Simulation summary

Formula & Space group & System & Functional & Remark & Result & observed \\
\hline
chalcopyrite MgSiN₂ & - & +2.4% (001) biaxial strain, out-of-plane dimension fixed & LAK & - & theoretical smallest direct gap 4.679 eV & MgSiN2 (Pna21): smallest direct gap 6.35 eV (film, optical transmittance) \\
AgAlGeS₄ & I4̄ & [001] axis strained uniaxially by -2% & HSE06+BSE & - & binding energy of the lowest direct exciton 0.495 eV; reflectance at 589 nm 19.38 %; refractive index at 589 nm 2.573 & - \\
HfZr₃Co₄Pt₄In₄ & P4̄3m & - & hybrid DFT (HSE06) & - & density of states within about 0.4 eV of the Fermi level 0.147 states/eV per atom; spin polarisation near the Fermi level 60.72 %; largest spin moment on one atom 1.929 μB & - \\
NbW₃Se₆Te₂ & P6̄m2 & [11̄00] axis strained uniaxially by -1.6% & mBEEF & - & density of states within about 0.4 eV of the Fermi level 0.238 states/eV per atom & - \\
Ti2NbSn & P42/mmc & - & DFT (r2SCAN) & - & formation energy -0.3 eV per atom & - \\
BaCa₃O₁₂ & C2 & - & SevenNet-l3i5 (machine-learned potential) & - & formation energy -1.4 eV per atom & - \\
GdAgSe₂ & I4₁md & P = 6 GPa & MS0 & - & net magnetic moment 1.8 μB per atom & - \\
Hf₄Ru₃Co & Pmmm & (001)-plane biaxial strain: -0.5% & MS0 & - & density of states within about 0.2 eV of the Fermi level 0.371 states/eV per atom; spin polarisation near the Fermi level 41.78 %; largest spin moment on one atom 1.481 μB & - \\
Mn3Fe7Ni2Pd2 & P4mm & - & DFT-PBEsol & doubtful: the cells may be in different spin or electronic states, so their differences needn't come from the stated change & largest spin moment on one atom 2.719 μB & - \\
HfIr₅Cd₄ & P4/mmm & - & LAK & - & density of states within about 0.2 eV of the Fermi level 0.431 states/eV per atom & - \\
SnCl₃Br & Pmn2₁ & P = 2 GPa & TASK & - & mean electron effective mass 1.19 electron masses & - \\
rock-salt TlCl & Fm3̄m & +2% (110) biaxial strain, out-of-plane dimension fixed & hybrid DFT (HSE06) & - & lowest optical phonon at the zone centre (negative if imaginary) 45.70 cm⁻¹ & - \\
SnGe₃Si₁₀ & R3m & (0001)-plane biaxial strain: +1% & GFN1-xTB (tight binding) & doubtful: so small a gap may close between the k-points & theoretical band gap 0.0 eV & - \\
PdTi₂Te₄ & C2/m & - & PET-OMat-S (machine-learned potential) & - & lowest optical phonon at the zone centre (negative if imaginary) 65.10 cm⁻¹ & - \\
Zn₄S₂SeTe & Pm & - & PET-OMAD-S (machine-learned potential) & - & lowest optical phonon at the zone centre (negative if imaginary) 45.68 cm⁻¹ & - \\
Mg3BN3 & P4/mmm & - & DFT (LDA) & - & mean electron effective mass 0.27 electron masses & - \\
MnRh₃O₈ & R3̄m & - & rev-vdW-DF2 & - & reflectance at 589 nm 22.33 %; refractive index at 589 nm 2.526; extinction coefficient at 589 nm 0.759; refractive index at 193 nm 1.789; extinction coefficient at 193 nm 1.911 & - \\
diamond cubic Si & Fd3̄m & - & RPA@r2SCAN & - & energy relative to the P43212 structure -176.1 meV/atom & - \\
Pd₃Au₃In₂ & Pmmm & [001] axis strained uniaxially by -1% & AM05 & doubtful: the k-mesh, or the interpolation on it, may be too coarse & density of states within about 0.2 eV of the Fermi level 0.382 states/eV per atom & - \\
BaBe₂ZnB₂O₆F₂ & P3̄ & P = 2 GPa & DFT-PBEsol & - & volume 10 Å³ per atom & - \\
C₃H₉ClSi & P2₁/m & (100)-plane biaxial strain: +3% & r2SCAN+D3(BJ) & - & volume 11 Å³ per atom & unstrained C3H9ClSi (P21/m): volume 11.72 Å³/atom (157 K, diffraction) \\
Hg3Zn4S3Te4 & R3m & - & PET-OMat-S (machine-learned potential) & without LO-TO splitting & highest zone-center phonon frequency 301 cm⁻¹ & - \\
La₃In₃ZrTe₈ & R3̄m & - & PET-OMAD-S (machine-learned potential) & - & shear modulus (Hill average) 13.05 GPa; Young's modulus (Hill average) 33.10 GPa; elastic constant C11 40.29 GPa; elastic constant C12 12.72 GPa; elastic constant C13 18.57 GPa; elastic constant C33 33.58 GPa & - \\
ScTaCo & P4/nbm & using the TaNbCo cell parameters & DFT (r2SCAN) & - & density of states within about 0.4 eV of the Fermi level 1.060 states/eV per atom & - \\